alpha-Co [P63/mmc, No. 194]
functional: GGA-PBEsol
atomic volume: 10.3 Å³/atom
experiment: volume 11.07 Å³/atom (diffraction)

Ni2SeS [P-6m2]
functional: PET-OMat-S (machine-learned potential)
arithmetic mean of the Voigt and Reuss shear moduli: 16.30 GPa
Young's modulus (Voigt–Reuss–Hill average): 46.76 GPa
C11: 154.5 GPa
C12: 107.5 GPa
C13: 95.68 GPa
C33: 161.1 GPa